Computed values

Compound	Symmetry	System	Theory	Result	experiment
CaF6K2Zn	Fm-3m	-	r²SCAN	calculated band gap 6.10 eV	-
MoO4P	P4_122	-	r²SCAN+U	density 4.64 g/cc	-
Al(SeO3)Br·6H2O	R3c	-	r²SCAN+rVV10	heat of formation -1.24 eV per atom	-
Cu2F7K	Immm	-	r²SCAN	atomic volume 12.8 Å3/atom	-
α-Cr2O4Sr	-	-	r²SCAN+rVV10	heat of formation -2.73 eV per atom	-
gamma-lithium metaborate	-	-	HSE	calculated direct gap Eg^dir 9.29 eV	LiBO2 (P21/c): optical gap 7.56 eV (vacuum-UV transmission cutoff)
As2CuLaLi2	P3m1	-	r²SCAN	heat of formation -1.03 eV per atom	-
molybdenum mononitride	P-6m2	spin-unpolarized	r²SCAN	atomic volume 10.0 Å3/atom	MoN (P63mc): volume 10.01 Å³/atom (diffraction)
AcCuS2	P4/nmm	-	r²SCAN	net spin moment 0.00 μ_B/atom	-
Li2EuBO4	I-42m	-	r²SCAN	net spin moment 0.75 μ_B/atom	-
GeMn3N	Cmcm	-	GGA-PBE	density 7.16 g/cc; decomposition energy (negative if stable) 130 meV atom⁻¹; E_coh 4.28 eV per atom; DOS(EF) 0.63 per eV per atom	-
Cu2Te	C2/m	-	r²SCAN	density 7.14 g/cc; E_coh 3.42 eV per atom; DOS(EF) 0.228 per eV per atom	Cu2Te (hexagonal, P6/mmm): density 7.34 g/cm³; Cu2Te (phase not stated): cohesive energy 3.18 eV per atom (heats of formation)
B3C3La clathrate	-	-	HSE	calculated band gap 1.27 eV	-
BaCu4O4Sr	I-4m2	-	r²SCAN	density 5.79 g/cc; E_coh 4.58 eV per atom	-
thallium lead trichloride	R3c	-	HSEsol	calculated band gap 3.81 eV	-
Lu6MgNi2	Immm	-	r²SCAN	decomposition energy (negative if stable) 12 meV atom⁻¹; DOS(EF) 0.89 per eV per atom	-
Co4Ge4Sc3	Immm	-	r²SCAN	highest magnetic moment on any atom 1.36 Bohr magnetons; saturation magnetic polarisation Js 0.00 T; absolute value of the spin polarization at EF 0.0 %; FM stabilisation energy against the most favourable competing order -44 meV per magnetic atom	-
CoP2W	P6_3/mmc	-	r²SCAN	net spin moment 0.00 μ_B/atom	-
BiCs2O4Sb	C2	-	r²SCAN+rVV10	bulk elastic modulus 28 GPa	-
strontium lutetium oxide	Cmcm	-	PBEsol, Reuss's bound at 300 K	BR (300 K, PBEsol) 130.6 GPa	-
Li4Fe2Zr2O9	Cmmm	compare: mixture	PBEsol against the same mixture relaxed again	energy above the competing phase assemblage at the GGA-PBEsol level 28 meV atom⁻¹	-
O5SbU	Pmma	-	GGA-PBE	atomic volume 14.4 Å3/atom	-
Ta3Ge	I-4	-	r²SCAN	atomic volume 17.3 Å3/atom	-
BaBiSnTe5Tl	Cmc2_1	-	r²SCAN+rVV10	heat of formation -0.68 eV per atom	-
Ni4O8U	C2/m	-	r²SCAN+U	atomic volume 11.6 Å3/atom	-
Mg5Mn2Ni3O9	P4/mmm	-	r²SCAN	density 5.01 g/cc; decomposition energy (negative if stable) 102 meV atom⁻¹; E_coh 5.02 eV per atom; DOS(EF) 0.04 per eV per atom	-
CNTa2	R-3m	compare: mixture	DFT-LDA	volume in the local-density approximation 10.60 Å3/atom; LDA-calculated formation enthalpy ΔHf at 0 K -1.021 eV per atom	-
CeCoGa	Pnma	-	r²SCAN	degree of spin polarisation of a current flowing in the best direction 0.0 %; maximal altermagnetic spin-splitting energy 0.00 eV; average AM spin splitting 0.000 eV	-
PtSc2TcO6	Cmmm	-	HSE	calculated band gap 1.54 eV	-
Ba(CN)2	P42/nmc	-	r²SCAN	density 2.91 g/cc; decomposition energy (negative if stable) 339 meV atom⁻¹; E_coh 5.78 eV per atom	-
TlCl	Pm-3m	-	r²SCANh	atomic volume 28.3 Å3/atom	volume 29.68 Å³/atom (diffraction)
cubic strontium disilicide	-	-	GGA-PBE	net spin moment 0.00 μ_B/atom	-